Zr₅Ge₄(110) slab in P4₁2₁2, Zr₅Ge₄-terminated, with 2 Ge beneath by r2SCAN meta-GGA → outer atoms move out from slab middle (Ge) 0.10 Å
A15 Mo₃Ir(111) slab, terminated by 3 Mo, with Ir beneath and, on the other side, Ir-terminated, with 3 Mo beneath by r2SCAN meta-GGA → mean surface energy 3.09 J/m², mean tensile surface stress averaged over directions 0.8 N/m
TaRhGe(100) slab in Pnma, Ta-terminated, with Rh beneath by r2SCAN meta-GGA → surface energy 2.78 J/m²
Rb₂ZnH₄(010) slab in Pnma, H-terminated, with Rb₂ZnH₂ beneath, from the bulk band edges by r2SCAN meta-GGA → ionization energy 5.19 eV
BaLa2In2O7 in P42/mnm, La on In's site, in the growth that favours it most by r2SCAN with HSE06 band edges → formation energy with Fermi level in mid gap 1.14 eV
CaHf4S8 in R-3m, (01-12) surface, ending in 2 S over 2 Hf by r2SCAN meta-GGA → work function 4.60 eV
Li5La5Si4N12 in P-4b2, Li on La's site, site 2d at 0 0.5 0.5 by DD-RSH-CAM → transition level above valence band (+3/+2) 0.39 eV, transition level below conduction band (+3/+2) 3.61 eV, transition level above valence band (+2/+1) 0.94 eV, transition level below conduction band (+2/+1) 3.05 eV, transition level above valence band (+1/-1) 1.07 eV, transition level below conduction band (+1/-1) 2.92 eV
Zr6ZnSn in Pm-3, (100) surface, ending in Zr2Zn over Zr and, on the other side, ending in Zr over Zr2Sn by r2SCAN meta-GGA → mean surface energy 1.74 J/m², mean tensile surface stress averaged over directions 1.6 N/m
MgWRu₂(110) slab in Fm3̄m, MgWRu₂-terminated, with MgWRu₂ beneath by r2SCAN meta-GGA → outer atoms move out from slab middle (Mg) 0.51 Å, outer atoms move out from slab middle (W) -0.21 Å, outer atoms move out from slab middle (Ru) -0.09 Å
Zn2SnSiP4 in I-4, V on Sn's site by r2SCAN with HSE06 band edges → zero phonon line (electron capture at charge 0) 1.20 eV, relaxation energy (electron capture at charge 0) 0.15 eV, mean phonon energy (electron capture at charge 0) 37 meV, lower bound on the Huang Rhys factor (electron capture at charge 0) 4.0, classical barrier to nonradiative capture (electron capture at charge 0) 1.85 eV, emission peak if radiative (electron capture at charge 0) 1.05 eV
W₂C in P3̄1m, Al at infinite dilution by r2SCAN meta-GGA (remark: it replaces W) → heat of solution at saturation 0.43 eV, change of volume -1.3 Å³ per solute atom
KCdSb in P4/nmm, native antimony interstitial by HSE06 hybrid DFT → transition level above valence band (+1/0) 0.36 eV, transition level below conduction band (+1/0) 0.01 eV
Rb₂Pt₃S₄ in Fmmm, missing sulfur atom by r2SCAN+rVV10 with HSE06 band edges → transition level above valence band (+1/0) 0.31 eV, transition level below conduction band (+1/0) 2.06 eV, transition level above valence band (0/-1) 2.08 eV, transition level below conduction band (0/-1) 0.29 eV
CuCo(PO₄)₂(010) slab in P2₁/m, O-terminated, with O and CuCoP₂O₄ beneath by r2SCAN meta-GGA → tensile surface stress averaged over directions 2.0 N/m
WSb₂O₆ in P1̄, nitrogen substitutional on oxygen, site 2i at 0.02 0.74 0.94 by HSE06 hybrid DFT → transition level above valence band (+3/+2) 0.29 eV, transition level below conduction band (+3/+2) 2.15 eV
Li₅TlO₄ in P4₂/nmc, native lithium interstitial by DD-RSH-CAM (remark: further charges may be stable) → transition level above valence band (+1/0) 4.37 eV, transition level below conduction band (+1/0) 0.51 eV
CdCN₂ in R3̄m by r2SCAN meta-GGA → volume 13.2 Å³ per atom; vs observed: volume 13.10 Å³/atom (diffraction)
Ba2In5P5 in Pnma, S on P's site, site 4c at 0.38 0.25 0.51, in the growth that favours it most by r2SCAN+rVV10 with HSE06 band edges → formation energy with Fermi level at valence band top (charge +1) 0.66 eV, formation energy with Fermi level at valence band top (charge 0) 1.50 eV, formation energy with Fermi level at valence band top (charge -1) 2.52 eV
MgHgZn2S4 in I-42m, Hg vacancy by r2SCAN with HSE06 band edges (remark: further charges may be stable) → unpaired electrons (charge +2) 0.00, unpaired electrons (charge 0) 0.00, unpaired electrons (charge -1) 1, unpaired electrons (charge -2) 0.00
tetragonal SnO in P4/nmm, diffusion of the S(O)-v(O) complex, q=+2 by HSE06 hybrid DFT → migration barrier (within the (0 0 1) plane) 0.74 eV, top of the highest hop in which the guest moves 0.18 eV
orthorhombic CoTe2 in Pnnm, (010) surface, ending in Te over Co by r2SCAN meta-GGA → surface energy 0.45 J/m²
AgInS₂ in Pna2₁, hydrogen interstitial defect, in the growth that favours it most by r2SCAN with HSE06 band edges → formation energy with Fermi level in mid gap 0.98 eV
CdZn7Se8 in F-43m, Li on Zn's site, site 4b at 0.5 0.5 0.5 by r2SCAN with HSE06 band edges → transition level above valence band (0/-1) 0.12 eV, transition level below conduction band (0/-1) 2.09 eV
CuP₁₀ in P1̄, oxygen substitutional on phosphorus, site 2i at 0.25 0.91 0.55, in the growth that favours it most by r2SCAN+rVV10 with HSE06 band edges → formation energy with Fermi level at valence band top (charge +1) 1.13 eV, formation energy with Fermi level at valence band top (charge 0) 2.17 eV, formation energy with Fermi level at valence band top (charge -1) 3.34 eV